Relaxed structures from a DFT study of Mn on Si's site in GeSi (F-43m)

They can include metastable forms and reference structures, such as a clean host or a free molecule. Learned potentials proposed many of the starting structures, and made any amorphous part.

A periodic cell (Ge64MnSi63, charge -1, atomic moments summing to 3.6 μB), relaxed in r2SCAN:
128
Lattice="-11.0936 0 11.0936 0 11.0936 11.0936 -11.0936 11.0936 0" pbc="T T T"
Ge -5.54 2.771 2.773
Ge -2.781 5.556 2.775
Ge -11.091 8.327 2.771
Ge -5.533 8.302 2.769
Ge -13.842 11.109 2.774
Ge -8.278 11.051 2.776
Si -4.16 4.162 4.166
Si -6.937 6.933 4.159
Si -9.693 9.709 4.156
Si -12.48 12.527 4.162
Ge -11.097 5.548 5.548
Ge -5.555 5.544 5.549
Ge -13.865 8.325 5.545
Ge -16.632 11.095 5.55
Ge -11.095 11.108 5.524
Ge -8.322 2.77 5.551
Ge -0.002 5.555 5.554
Ge -8.325 8.315 5.553
Ge -2.777 8.326 5.55
Ge -5.545 11.097 5.552
Ge -13.872 13.864 5.553
Si -6.936 4.156 6.942
Si -9.708 6.93 6.936
Si -4.162 6.93 6.934
Si -12.474 9.719 6.923
Si -6.935 9.706 6.933
Si -15.251 12.492 6.931
Si -9.704 12.48 6.923
Si -12.485 15.256 6.936
Ge -11.092 2.776 8.331
Ge -13.867 5.549 8.321
Ge -8.327 5.547 8.325
Ge -16.643 8.325 8.322
Ge -11.097 8.324 8.315
Ge -5.547 8.32 8.321
Ge -19.413 11.095 8.334
Ge -13.87 11.096 8.313
Ge -8.321 11.096 8.319
Ge -2.775 11.097 8.322
Ge -16.633 13.857 8.313
Ge -11.092 13.864 8.315
Ge -13.87 16.639 8.327
Ge -11.088 19.397 8.307
Si -9.698 4.156 9.723
Si -12.477 6.935 9.71
Si -6.934 6.933 9.707
Si -15.256 9.715 9.709
Si -9.707 9.708 9.704
Si -4.16 9.706 9.709
Si -18.02 12.5 9.702
Si -12.485 12.481 9.703
Si -6.933 12.483 9.704
Si -15.261 15.25 9.708
Si -9.708 15.253 9.704
Si -12.478 18.026 9.71
Ge -13.847 2.78 11.105
Ge -16.636 5.546 11.093
Ge -11.101 5.541 11.103
Ge -5.55 5.548 11.098
Ge -19.411 8.323 11.09
Ge -13.872 8.321 11.093
Ge -8.32 8.323 11.093
Ge -16.655 11.092 11.095
Ge -11.097 11.095 11.091
Ge -5.548 11.097 11.094
Ge -19.396 13.863 11.078
Ge -13.873 13.863 11.097
Ge -8.321 13.868 11.094
Ge -11.091 16.639 11.098
Ge -13.87 19.41 11.098
Si -12.485 4.173 12.519
Si -15.249 6.928 12.485
Si -9.706 6.933 12.48
Si -18.012 9.684 12.497
Si -12.484 9.707 12.48
Si -6.931 9.707 12.481
Mn -20.812 12.46 12.501
Si -15.265 12.477 12.481
Si -9.707 12.479 12.48
Si -4.15 12.478 12.477
Si -18.04 15.251 12.47
Si -12.485 15.253 12.48
Si -6.929 15.251 12.482
Si -15.254 18.026 12.48
Si -9.704 18.031 12.48
Si -12.473 20.805 12.465
Ge -11.099 2.801 13.874
Ge -11.095 8.321 13.867
Ge -13.871 11.096 13.867
Ge -8.318 11.095 13.87
Ge -16.653 13.869 13.865
Ge -11.094 13.868 13.867
Ge -19.421 16.634 13.873
Ge -13.869 16.643 13.87
Ge -8.322 16.637 13.866
Ge -16.635 19.417 13.87
Si -18.032 12.468 15.249
Si -15.241 20.812 15.246
Si -12.485 6.939 15.259
Si -15.259 9.706 15.252
Si -9.707 9.707 15.256
Si -12.484 12.482 15.254
Si -6.929 12.48 15.258
Si -20.838 15.267 15.258
Si -15.258 15.252 15.251
Si -9.707 15.252 15.257
Si -18.029 18.027 15.252
Si -12.477 18.031 15.251
Ge -11.095 11.098 16.641
Ge -19.424 13.874 16.62
Ge -13.869 13.872 16.643
Ge -16.64 16.642 16.641
Ge -19.413 19.414 16.644
Si -12.478 9.707 18.031
Si -15.252 12.48 18.028
Si -9.707 12.478 18.036
Si -18.032 15.249 18.019
Si -12.478 15.252 18.032
Si -20.805 18.023 18.023
Si -15.254 18.032 18.028
Si -18.029 20.808 18.029
Ge -16.638 13.871 19.412
Ge -19.413 16.641 19.409
Si -12.473 12.469 20.808
Si -15.245 15.248 20.806
Si -18.028 18.024 20.801
Si -20.816 20.781 20.785
Ge -22.183 22.15 22.15

A periodic cell (Ge64MnSi63, charge -2, atomic moments summing to 4.2 μB), relaxed in r2SCAN:
128
Lattice="-11.0936 0 11.0936 0 11.0936 11.0936 -11.0936 11.0936 0" pbc="T T T"
Ge -5.54 2.772 2.776
Ge -0.019 2.784 2.795
Ge -8.318 5.551 2.776
Ge -11.091 8.334 2.771
Ge -13.846 11.092 2.772
Ge -8.316 11.081 2.78
Si -4.151 4.161 4.164
Si -6.928 6.939 4.165
Si -9.676 9.706 4.157
Si -12.481 12.51 4.163
Ge -5.547 5.542 5.547
Ge -11.092 11.093 5.528
Ge -8.317 2.772 5.553
Ge -8.335 8.314 5.552
Ge -13.874 13.849 5.556
Si -6.93 4.161 6.943
Si -9.706 6.933 6.931
Si -4.159 6.933 6.934
Si -12.473 9.709 6.928
Si -6.93 9.701 6.926
Si -15.254 12.48 6.933
Si -9.711 12.477 6.926
Si -12.484 15.257 6.924
Ge -11.087 2.763 8.345
Ge -13.862 5.536 8.325
Ge -8.334 5.556 8.312
Ge -11.097 8.314 8.322
Ge -5.549 8.32 8.323
Ge -19.416 11.093 8.343
Ge -13.869 11.088 8.32
Ge -8.321 11.089 8.313
Ge -16.632 13.85 8.313
Ge -11.098 13.867 8.314
Ge -5.546 13.866 8.321
Ge -13.865 16.637 8.323
Si -9.668 4.156 9.707
Si -12.47 6.917 9.718
Si -6.931 6.925 9.704
Si -15.26 9.709 9.715
Si -9.703 9.701 9.705
Si -4.152 9.701 9.705
Si -18.024 12.511 9.707
Si -12.481 12.479 9.706
Si -6.934 12.474 9.706
Si -15.263 15.257 9.703
Si -9.71 15.252 9.705
Si -12.484 18.035 9.703
Ge -13.844 2.763 11.102
Ge -8.298 2.787 11.075
Ge -11.088 5.516 11.101
Ge -19.417 8.335 11.098
Ge -13.867 8.314 11.091
Ge -8.32 8.311 11.095
Ge -16.66 11.094 11.097
Ge -11.095 11.087 11.093
Ge -5.541 11.09 11.093
Ge -0.007 11.082 11.089
Ge -13.873 13.868 11.09
Ge -8.32 13.866 11.094
Ge -16.634 16.647 11.108
Ge -11.098 16.642 11.09
Ge -5.545 16.637 11.091
Ge -13.871 19.408 11.111
Si -18.025 15.249 12.445
Si -12.475 20.8 12.449
Si -12.48 4.155 12.52
Si -15.257 6.933 12.483
Si -9.706 6.918 12.482
Si -18.032 9.708 12.512
Si -12.482 9.7 12.484
Si -6.93 9.701 12.478
Mn -20.8 12.5 12.479
Si -15.26 12.478 12.477
Si -9.706 12.475 12.481
Si -4.152 12.475 12.483
Si -12.482 15.251 12.478
Si -6.931 15.252 12.484
Si -15.252 18.025 12.478
Si -9.709 18.028 12.479
Ge -13.876 5.554 13.853
Ge -16.637 8.315 13.852
Ge -11.093 8.311 13.868
Ge -13.875 11.089 13.867
Ge -8.317 11.088 13.871
Ge -16.662 13.858 13.861
Ge -11.093 13.865 13.869
Ge -19.418 16.612 13.864
Ge -13.87 16.637 13.871
Ge -16.64 19.408 13.872
Si -18.032 12.442 15.249
Si -15.261 15.238 15.245
Si -18.035 18.012 15.247
Si -12.473 18.028 15.247
Si -15.245 20.801 15.248
Si -12.484 6.924 15.256
Si -15.262 9.7 15.257
Si -9.71 9.702 15.257
Si -12.481 12.473 15.254
Si -6.929 12.478 15.257
Si -20.837 15.248 15.254
Si -9.703 15.252 15.256
Ge -13.864 8.32 16.639
Ge -16.636 11.105 16.646
Ge -11.095 11.09 16.648
Ge -19.421 13.858 16.62
Ge -13.866 13.865 16.642
Ge -22.172 16.646 16.646
Ge -16.642 16.63 16.64
Ge -11.098 16.636 16.643
Ge -19.41 19.408 16.642
Ge -13.866 19.408 16.641
Ge -16.639 22.178 16.643
Si -12.483 9.701 18.036
Si -15.254 12.475 18.027
Si -9.704 12.476 18.037
Si -18.036 15.238 18.019
Si -12.47 15.238 18.038
Si -20.804 18.025 18.029
Si -15.252 18.017 18.029
Si -18.034 20.801 18.037
Ge -13.874 11.105 19.408
Ge -19.41 16.637 19.412
Ge -22.17 19.408 19.411
Ge -16.64 19.408 19.416
Si -12.477 12.44 20.805
Si -15.244 15.238 20.811
Si -18.035 18.028 20.808
Si -20.832 20.801 20.807

A periodic cell (Ge64MnSi63, atomic moments summing to 3 μB), relaxed in r2SCAN:
128
Lattice="-11.0936 0 11.0936 0 11.0936 11.0936 -11.0936 11.0936 0" pbc="T T T"
Ge -2.773 2.774 0
Ge -2.773 0.001 2.773
Ge -5.545 2.773 2.771
Ge -0.023 2.792 2.797
Ge -2.773 5.545 2.776
Ge -11.092 8.326 2.772
Ge -5.537 8.31 2.772
Ge -8.284 11.063 2.814
Si -4.159 4.157 4.161
Si -6.935 6.934 4.157
Si -9.701 9.7 4.167
Si -12.482 12.481 4.164
Ge -5.547 0.002 5.546
Ge -8.322 2.773 5.547
Ge -11.094 5.548 5.547
Ge -5.546 5.548 5.545
Ge -13.864 8.32 5.544
Ge -2.774 8.32 5.547
Ge -11.09 11.092 5.547
Ge -8.321 13.868 5.547
Ge -11.094 16.64 5.549
Ge -8.319 8.31 5.557
Ge -5.537 11.092 5.556
Ge -13.87 13.864 5.55
Si -6.931 4.157 6.933
Si -9.708 6.928 6.937
Si -4.158 6.931 6.935
Si -12.48 9.708 6.934
Si -6.935 9.707 6.933
Si -15.251 12.478 6.933
Si -9.703 12.477 6.934
Si -12.479 15.25 6.932
Ge -8.321 0.003 8.322
Ge -11.091 2.775 8.32
Ge -13.867 5.55 8.32
Ge -8.315 5.548 8.318
Ge -16.642 8.321 8.322
Ge -11.092 8.32 8.319
Ge -5.546 8.321 8.318
Ge -13.866 11.095 8.322
Ge -8.32 11.091 8.324
Ge -2.778 11.091 8.315
Ge -16.633 13.863 8.313
Ge -11.09 13.866 8.319
Ge -5.548 13.869 8.322
Ge -13.864 16.639 8.322
Ge -8.32 16.642 8.321
Ge -11.091 19.406 8.314
Si -9.702 4.162 9.705
Si -12.48 6.934 9.708
Si -6.93 6.932 9.706
Si -15.255 9.71 9.707
Si -9.706 9.703 9.709
Si -4.158 9.705 9.708
Si -18.023 12.488 9.704
Si -12.479 12.482 9.708
Si -6.934 12.48 9.708
Si -15.253 15.25 9.706
Si -9.707 15.255 9.708
Si -12.477 18.029 9.71
Ge -8.296 2.798 11.072
Ge -16.64 5.548 11.093
Ge -11.092 5.545 11.093
Ge -5.543 5.548 11.091
Ge -19.415 8.328 11.095
Ge -13.869 8.32 11.094
Ge -8.319 8.316 11.093
Ge -2.78 8.313 11.095
Ge -16.643 11.097 11.096
Ge -11.093 11.092 11.094
Ge -5.549 11.09 11.092
Ge -0.032 11.067 11.067
Ge -13.868 13.866 11.096
Ge -8.32 13.869 11.095
Ge -11.091 16.643 11.097
Si -12.48 4.16 12.482
Si -15.249 6.928 12.479
Si -9.706 6.931 12.48
Si -18.021 9.704 12.487
Si -12.478 9.703 12.48
Si -6.934 9.704 12.48
Mn -20.791 12.462 12.481
Si -15.252 12.478 12.484
Si -9.706 12.48 12.48
Si -4.161 12.477 12.477
Si -18.023 15.256 12.476
Si -12.479 15.255 12.48
Si -6.932 15.255 12.48
Si -15.254 18.023 12.48
Si -9.705 18.034 12.481
Si -12.486 20.796 12.476
Ge -11.094 8.316 13.867
Ge -13.863 11.091 13.867
Ge -8.32 11.094 13.867
Ge -16.64 13.868 13.866
Ge -11.092 13.869 13.866
Ge -19.413 16.637 13.866
Ge -13.867 16.642 13.866
Ge -8.322 16.64 13.865
Ge -16.638 19.412 13.865
Si -12.48 6.931 15.255
Si -15.254 9.706 15.252
Si -9.707 9.704 15.253
Si -18.018 12.481 15.262
Si -12.479 12.481 15.251
Si -6.934 12.482 15.253
Si -20.802 15.254 15.254
Si -15.253 15.255 15.252
Si -9.706 15.255 15.253
Si -18.027 18.028 15.253
Si -12.477 18.028 15.251
Si -15.254 20.801 15.254
Ge -11.095 11.091 16.638
Ge -13.864 13.87 16.638
Ge -16.641 16.641 16.639
Ge -19.414 19.413 16.642
Si -12.478 9.705 18.028
Si -15.249 12.489 18.029
Si -9.709 12.477 18.025
Si -18.027 15.255 18.027
Si -12.48 15.255 18.028
Si -20.799 18.023 18.025
Si -15.255 18.03 18.026
Si -18.027 20.802 18.028
Si -12.483 12.481 20.796
Si -15.253 15.256 20.8
Si -18.03 18.029 20.803
Si -20.806 20.799 20.797

A periodic cell (Ge27MnSi26, charge +1, net moment 2 μB), relaxed in HSE06:
54
Lattice="-8.3202 0 8.3202 0 8.3202 8.3202 -8.3202 8.3202 0" pbc="T T T"
Ge -2.785 5.564 2.779
Ge -5.499 8.268 2.816
Ge -0.084 2.858 2.862
Si -4.167 4.167 4.151
Si -6.959 6.934 4.153
Si -9.719 9.68 4.176
Ge -2.772 2.792 5.545
Ge -5.54 5.565 5.529
Ge -2.772 8.318 5.545
Ge -0.004 5.562 5.559
Ge -8.318 8.313 5.559
Ge -5.545 11.079 5.552
Si -6.944 4.181 6.907
Si -9.701 6.925 6.935
Si -4.159 6.943 6.931
Si -12.461 9.68 6.918
Si -6.933 9.707 6.938
Si -9.695 12.484 6.941
Ge -5.456 2.858 8.233
Ge -8.31 5.547 8.324
Ge -2.759 5.561 8.311
Ge -11.077 8.314 8.318
Ge -5.545 8.317 8.32
Ge -0.047 8.26 8.271
Ge -8.315 11.088 8.322
Ge -2.773 11.078 8.322
Ge -5.54 13.842 8.315
Si -9.728 4.181 9.688
Si -12.482 6.932 9.674
Si -6.93 6.939 9.707
Si -9.7 9.707 9.705
Si -4.162 9.707 9.708
Mn -15.261 9.795 9.697
Si -12.453 12.499 9.728
Si -6.931 12.477 9.706
Si -9.702 15.249 9.739
Ge -5.549 5.548 11.09
Ge -8.316 8.316 11.092
Ge -2.783 8.315 11.094
Ge -11.086 11.079 11.094
Ge -5.546 11.088 11.091
Ge -8.32 13.843 11.098
Si -9.704 6.943 12.479
Si -12.472 9.707 12.486
Si -6.928 9.706 12.474
Si -15.233 12.499 12.506
Si -9.709 12.47 12.488
Si -12.479 15.248 12.479
Ge -5.543 8.315 13.854
Ge -8.313 11.079 13.863
Ge -11.09 13.861 13.867
Si -9.711 9.707 15.244
Si -12.469 12.47 15.248
Si -15.221 15.25 15.256

A periodic cell (Ge27MnSi26, net moment 3 μB), relaxed in HSE06:
54
Lattice="-8.3202 0 8.3202 0 8.3202 8.3202 -8.3202 8.3202 0" pbc="T T T"
Ge -0.085 2.836 2.848
Ge -8.305 5.566 2.777
Si -4.162 4.166 4.154
Si -6.899 6.95 4.154
Si -9.719 9.663 4.181
Ge -2.77 2.785 5.546
Ge -5.546 5.553 5.539
Ge -2.773 8.307 5.543
Ge -8.3 8.3 5.557
Ge -5.529 11.076 5.552
Si -6.94 4.167 6.908
Si -9.702 6.925 6.935
Si -4.159 6.932 6.933
Si -12.457 9.663 6.916
Si -6.928 9.711 6.938
Si -9.696 12.483 6.941
Ge -5.471 2.836 8.229
Ge -8.316 5.534 8.319
Ge -13.862 5.567 8.329
Ge -11.08 8.301 8.336
Ge -5.546 8.311 8.322
Ge -8.31 11.092 8.328
Ge -2.778 11.084 8.308
Ge -11.084 13.874 8.32
Si -9.726 4.166 9.694
Si -6.931 6.925 9.705
Si -12.486 6.952 9.735
Si -9.699 9.71 9.71
Si -4.162 9.711 9.703
Mn -15.258 9.766 9.698
Si -12.462 12.476 9.724
Si -6.929 12.498 9.707
Si -9.695 15.268 9.702
Ge -11.099 5.554 11.09
Ge -13.834 8.348 11.129
Ge -8.314 8.311 11.091
Ge -2.783 8.306 11.084
Ge -11.085 11.077 11.11
Ge -5.548 11.093 11.087
Ge -13.867 13.855 11.092
Si -9.703 6.932 12.477
Si -12.459 9.682 12.498
Si -6.933 9.711 12.474
Si -15.236 12.476 12.499
Si -9.696 12.49 12.471
Si -12.479 15.242 12.479
Ge -5.553 8.305 13.853
Ge -8.328 11.083 13.859
Ge -16.637 13.872 13.871
Ge -11.09 13.855 13.868
Si -9.734 9.696 15.223
Si -12.488 12.49 15.261
Si -15.259 15.266 15.26
Ge -8.37 8.34 16.582

A periodic cell (Ge27MnSi26, charge -1, net moment 4 μB), relaxed in HSE06:
54
Lattice="-8.3202 0 8.3202 0 8.3202 8.3202 -8.3202 8.3202 0" pbc="T T T"
Ge -8.318 5.55 2.776
Ge -5.558 8.307 2.763
Si -6.899 6.932 4.149
Si -9.681 9.701 4.14
Si -4.16 4.162 4.156
Ge -5.552 5.553 5.533
Ge -8.304 8.305 5.536
Ge -11.093 11.084 5.545
Si -6.931 4.186 6.912
Si -9.71 6.941 6.927
Si -4.151 6.934 6.922
Si -6.926 9.71 6.923
Si -9.704 12.48 6.934
Si -12.499 9.7 6.954
Ge -5.512 2.882 8.29
Ge -13.862 5.548 8.319
Ge -8.321 5.552 8.315
Ge -11.102 8.307 8.333
Ge -5.539 8.316 8.315
Ge -8.317 11.082 8.32
Ge -11.081 13.872 8.324
Ge -8.312 16.614 8.319
Si -9.722 4.185 9.706
Si -12.489 6.934 9.737
Si -6.93 6.939 9.706
Si -9.714 9.71 9.712
Si -4.147 9.71 9.701
Mn -15.263 9.773 9.695
Si -12.457 12.507 9.713
Si -6.932 12.483 9.706
Si -9.697 15.247 9.678
Ge -8.343 2.883 11.129
Ge -11.104 5.553 11.085
Ge -8.322 8.315 11.098
Ge -11.112 11.075 11.108
Ge -5.546 11.083 11.09
Ge -13.858 13.876 11.101
Ge -11.077 16.628 11.081
Si -9.715 6.934 12.487
Si -12.493 9.649 12.466
Si -6.935 9.71 12.488
Si -15.246 12.508 12.505
Si -9.697 12.466 12.476
Si -12.467 15.262 12.489
Ge -13.85 11.076 13.847
Ge -11.094 8.336 13.864
Ge -8.328 11.075 13.889
Ge -11.089 13.847 13.868
Ge -16.634 13.872 13.876
Ge -13.877 16.627 13.877
Si -9.691 9.648 15.264
Si -12.48 12.466 15.261
Si -15.279 15.245 15.258
Ge -11.066 11.075 16.629

A periodic cell (Ge27MnSi26, charge -2, net moment 5 μB), relaxed in HSE06:
54
Lattice="-8.3202 0 8.3202 0 8.3202 8.3202 -8.3202 8.3202 0" pbc="T T T"
Ge -8.298 8.302 0.02
Ge -5.541 2.773 2.776
Ge -0.049 2.804 2.83
Ge -8.322 5.555 2.78
Ge -11.076 8.307 2.777
Si -6.897 6.952 4.141
Si -4.158 4.187 4.16
Si -9.719 9.734 4.176
Ge -2.771 2.773 5.545
Ge -5.57 5.564 5.533
Ge -8.32 8.306 5.531
Ge -8.312 2.757 5.58
Ge -13.86 8.306 5.562
Si -6.887 4.164 6.931
Si -9.697 6.923 6.94
Si -4.147 6.939 6.917
Si -12.461 9.734 6.918
Si -6.932 9.707 6.921
Si -9.705 12.505 6.931
Ge -11.059 2.758 8.323
Ge -5.483 2.803 8.271
Ge -8.31 5.514 8.326
Ge -13.857 5.555 8.314
Ge -11.104 8.307 8.317
Ge -5.54 8.314 8.315
Ge -8.32 11.092 8.316
Ge -11.083 13.882 8.339
Si -9.709 4.167 9.748
Si -6.929 6.928 9.707
Si -12.494 6.951 9.738
Si -9.713 9.708 9.705
Si -4.147 9.707 9.709
Mn -15.269 9.824 9.689
Si -12.469 12.489 9.671
Si -6.931 12.492 9.706
Si -9.694 15.263 9.676
Ge -11.104 5.564 11.068
Ge -13.898 8.325 11.056
Ge -8.32 8.314 11.098
Ge -11.118 11.081 11.094
Ge -13.867 13.838 11.091
Si -9.72 6.938 12.491
Si -12.504 9.653 12.452
Si -6.927 9.707 12.491
Si -15.288 12.487 12.486
Si -9.693 12.456 12.477
Si -12.479 15.243 12.479
Ge -13.864 11.08 13.837
Ge -11.095 8.355 13.862
Ge -11.088 13.84 13.869
Ge -16.617 13.881 13.874
Si -9.682 9.65 15.276
Si -12.482 12.456 15.262
Si -15.282 15.263 15.264

A periodic cell (Ge27MnSi26, charge +3, net moment 4 μB), relaxed in HSE06:
54
Lattice="-8.3202 0 8.3202 0 8.3202 8.3202 -8.3202 8.3202 0" pbc="T T T"
Ge -5.533 8.289 2.812
Ge -0.122 2.843 2.904
Si -4.174 4.16 4.138
Si -6.994 6.937 4.143
Si -9.731 9.631 4.188
Ge -2.752 2.823 5.525
Ge -5.533 5.589 5.508
Ge -0.01 5.582 5.576
Ge -8.33 8.302 5.587
Ge -2.78 8.319 5.553
Ge -5.553 11.084 5.563
Si -6.99 4.189 6.877
Si -9.71 6.892 6.949
Si -4.167 6.935 6.936
Si -12.425 9.626 6.887
Si -6.938 9.687 6.942
Si -9.683 12.475 6.949
Ge -5.253 3.038 8.021
Ge -8.319 5.54 8.35
Ge -2.747 5.576 8.299
Ge -11.064 8.304 8.341
Ge -5.552 8.321 8.328
Ge -0.046 8.275 8.297
Ge -8.31 11.093 8.328
Ge -2.78 11.084 8.328
Ge -5.541 13.852 8.32
Mn -15.176 9.95 9.62
Si -9.739 4.16 9.706
Si -12.499 6.934 9.682
Si -6.93 6.923 9.706
Si -9.687 9.691 9.704
Si -4.161 9.689 9.709
Si -6.928 12.466 9.706
Si -12.435 12.495 9.776
Si -9.696 15.249 9.767
Ge -5.579 5.539 11.101
Ge -11.113 5.582 11.107
Ge -8.315 8.313 11.093
Ge -2.812 8.301 11.106
Ge -11.073 11.056 11.108
Ge -5.547 11.092 11.085
Ge -8.327 13.831 11.101
Si -9.704 6.938 12.484
Si -12.487 9.692 12.492
Si -6.924 9.694 12.462
Si -15.251 12.48 12.523
Si -9.717 12.455 12.493
Si -12.492 15.213 12.485
Ge -5.559 8.308 13.839
Ge -8.326 11.06 13.848
Ge -11.099 13.854 13.874
Si -9.715 9.695 15.254
Si -12.478 12.454 15.257
Si -15.217 15.255 15.271

A periodic cell (Ge27MnSi26, charge -3), relaxed in HSE06:
54
Lattice="-8.3202 0 8.3202 0 8.3202 8.3202 -8.3202 8.3202 0" pbc="T T T"
Ge -5.54 2.796 2.781
Ge -8.309 5.619 2.77
Ge -11.071 8.327 2.784
Si -9.654 9.763 4.118
Si -4.139 4.186 4.18
Si -6.87 6.966 4.183
Ge -8.319 8.328 5.538
Ge -8.315 2.803 5.566
Ge -5.563 5.532 5.571
Ge -11.088 5.559 5.551
Ge -13.854 8.327 5.567
Ge -11.085 11.061 5.554
Si -4.142 6.936 6.928
Si -6.926 9.728 6.93
Si -9.713 12.509 6.927
Si -6.873 4.123 6.992
Si -9.69 6.948 6.951
Si -12.522 9.763 6.985
Ge -8.319 0.149 8.31
Ge -11.074 2.802 8.324
Ge -8.316 5.518 8.323
Ge -13.872 5.62 8.33
Ge -11.104 8.328 8.322
Ge -5.536 8.325 8.322
Ge -8.315 11.116 8.325
Ge -11.092 13.865 8.359
Ge -14.036 10.948 8.487
Si -9.691 15.318 9.648
Si -6.928 6.933 9.712
Si -9.709 9.728 9.714
Si -4.145 9.728 9.712
Si -12.532 12.448 9.654
Si -6.928 12.527 9.713
Si -9.647 4.122 9.765
Si -12.463 6.968 9.772
Mn -15.199 9.466 9.758
Ge -16.471 10.948 10.923
Ge -11.071 5.533 11.074
Ge -8.318 8.325 11.104
Ge -11.104 11.125 11.094
Ge -13.859 13.841 11.102
Ge -13.786 8.37 11.184
Si -15.307 12.448 12.428
Si -9.712 6.936 12.497
Si -12.443 9.726 12.52
Si -6.929 9.728 12.495
Si -9.684 12.514 12.464
Si -12.485 15.269 12.473
Ge -11.085 8.351 13.876
Ge -13.867 11.126 13.857
Ge -16.603 13.864 13.866
Si -9.723 9.718 15.235
Si -12.496 12.515 15.277
Si -15.311 15.316 15.263

A periodic cell (Ge27MnSi26, charge -3, net moment 4 μB), relaxed in HSE06 with forces of up to 0.13 eV/Å left:
54
Lattice="-8.3202 0 8.3202 0 8.3202 8.3202 -8.3202 8.3202 0" pbc="T T T"
Ge -5.542 2.778 2.777
Ge -0.016 2.798 2.808
Ge -8.313 5.568 2.783
Ge -11.075 8.321 2.779
Ge -5.522 8.303 2.797
Si -4.152 4.183 4.166
Si -6.885 6.952 4.167
Si -9.705 9.749 4.172
Ge -5.56 5.551 5.548
Ge -8.309 8.322 5.541
Ge -8.308 2.768 5.577
Ge -11.084 5.539 5.555
Ge -13.861 8.322 5.567
Ge -11.086 11.091 5.555
Si -6.888 4.168 6.948
Si -9.69 6.941 6.948
Si -4.144 6.947 6.931
Si -12.469 9.749 6.937
Si -6.924 9.725 6.936
Si -9.698 12.503 6.942
Ge -11.064 2.769 8.329
Ge -5.513 2.797 8.309
Ge -8.303 5.527 8.335
Ge -13.856 5.569 8.326
Ge -11.098 8.321 8.329
Ge -5.535 8.319 8.323
Ge -0.009 8.301 8.311
Ge -8.31 11.096 8.33
Ge -11.08 13.871 8.347
Si -9.692 4.17 9.75
Si -6.925 6.949 9.715
Mn -15.246 9.724 9.719
Si -9.703 9.724 9.716
Si -4.148 9.725 9.712
Si -12.475 12.495 9.682
Si -6.927 12.509 9.713
Si -9.701 15.271 9.676
Si -12.471 6.951 9.754
Ge -11.091 5.551 11.079
Ge -8.316 8.318 11.105
Ge -11.106 11.089 11.102
Ge -13.864 13.849 11.097
Si -9.708 6.947 12.496
Si -12.48 9.679 12.479
Si -6.926 9.725 12.491
Si -15.28 12.494 12.485
Si -9.691 12.485 12.484
Si -12.478 15.262 12.484
Ge -11.085 8.348 13.875
Ge -13.858 11.089 13.852
Ge -16.613 13.871 13.881
Si -9.689 9.68 15.271
Si -12.477 12.486 15.266
Si -15.284 15.272 15.26

A periodic cell (Ge27MnSi26, charge +3, net moment 2 μB), relaxed in HSE06:
54
Lattice="-8.3202 0 8.3202 0 8.3202 8.3202 -8.3202 8.3202 0" pbc="T T T"
Ge -5.542 2.786 2.775
Ge -5.509 8.273 2.804
Ge -0.132 2.884 2.906
Si -4.165 4.165 4.152
Si -6.959 6.926 4.15
Si -9.734 9.659 4.189
Ge -8.316 2.769 5.549
Ge -2.77 2.807 5.546
Ge -5.542 5.582 5.533
Ge -5.542 11.086 5.544
Ge -8.318 8.316 5.562
Si -6.948 4.171 6.907
Si -9.703 6.906 6.932
Si -4.156 6.934 6.93
Si -12.447 9.659 6.904
Si -6.933 9.688 6.935
Si -9.696 12.485 6.941
Ge -5.406 2.884 8.19
Ge -8.311 5.558 8.323
Ge -2.76 5.578 8.316
Ge -11.07 8.316 8.317
Ge -5.545 8.333 8.322
Ge -0.041 8.261 8.28
Ge -8.319 11.104 8.318
Ge -2.771 11.089 8.318
Ge -5.543 13.854 8.315
Si -9.733 4.172 9.682
Si -12.486 6.925 9.671
Si -6.93 6.923 9.707
Si -9.701 9.688 9.704
Si -4.159 9.69 9.71
Mn -15.264 9.844 9.694
Si -12.448 12.491 9.735
Si -6.931 12.457 9.706
Si -9.699 15.243 9.742
Ge -11.105 5.583 11.095
Ge -5.548 5.557 11.091
Ge -8.314 8.333 11.093
Ge -2.79 8.316 11.097
Ge -11.089 11.086 11.098
Ge -8.318 13.855 11.098
Si -9.706 6.934 12.481
Si -12.48 9.679 12.476
Si -6.926 9.69 12.479
Si -9.703 12.448 12.482
Si -15.228 12.489 12.506
Si -12.478 15.229 12.481
Ge -8.321 5.577 13.876
Ge -11.091 8.34 13.865
Ge -5.542 8.316 13.851
Ge -11.091 13.86 13.867
Si -9.704 9.683 15.254
Si -12.478 12.448 15.252
Si -15.222 15.244 15.258

A periodic cell (Ge27MnSi26, charge +1, net moment 4 μB), relaxed in HSE06:
54
Lattice="-8.3202 0 8.3202 0 8.3202 8.3202 -8.3202 8.3202 0" pbc="T T T"
Ge -8.304 5.566 2.776
Ge -0.141 2.875 2.903
Si -6.898 6.952 4.14
Si -4.163 4.155 4.152
Si -9.725 9.632 4.187
Ge -2.769 2.789 5.547
Ge -5.547 5.567 5.53
Ge -8.295 8.296 5.564
Ge -5.528 11.074 5.557
Si -6.943 4.159 6.899
Si -9.699 6.913 6.938
Si -4.153 6.923 6.928
Si -12.45 9.633 6.91
Si -6.926 9.701 6.941
Si -9.693 12.474 6.944
Ge -5.417 2.875 8.173
Ge -8.312 5.535 8.323
Ge -13.864 5.566 8.331
Ge -2.754 5.567 8.322
Ge -11.074 8.297 8.341
Ge -5.543 8.308 8.32
Ge -8.308 11.091 8.329
Ge -2.783 11.082 8.307
Si -9.734 4.158 9.69
Si -6.931 6.919 9.706
Si -12.499 6.953 9.734
Si -9.697 9.701 9.711
Si -4.164 9.701 9.702
Mn -15.258 9.843 9.698
Si -12.454 12.466 9.726
Si -6.93 12.489 9.707
Si -9.682 15.268 9.703
Ge -11.109 5.568 11.089
Ge -8.317 8.309 11.094
Ge -2.79 8.302 11.08
Ge -13.85 8.364 11.113
Ge -11.081 11.074 11.111
Ge -5.549 11.092 11.086
Ge -13.87 13.853 11.088
Si -9.709 6.923 12.483
Si -12.469 9.672 12.488
Si -6.934 9.702 12.472
Si -15.234 12.467 12.506
Si -9.696 12.485 12.47
Si -12.482 15.229 12.476
Ge -5.557 8.301 13.847
Ge -8.315 5.566 13.881
Ge -11.093 8.326 13.864
Ge -8.329 11.082 13.853
Ge -11.09 13.856 13.868
Si -9.723 9.69 15.233
Si -12.488 12.485 15.26
Si -15.259 15.268 15.273
Ge -8.358 8.353 16.595
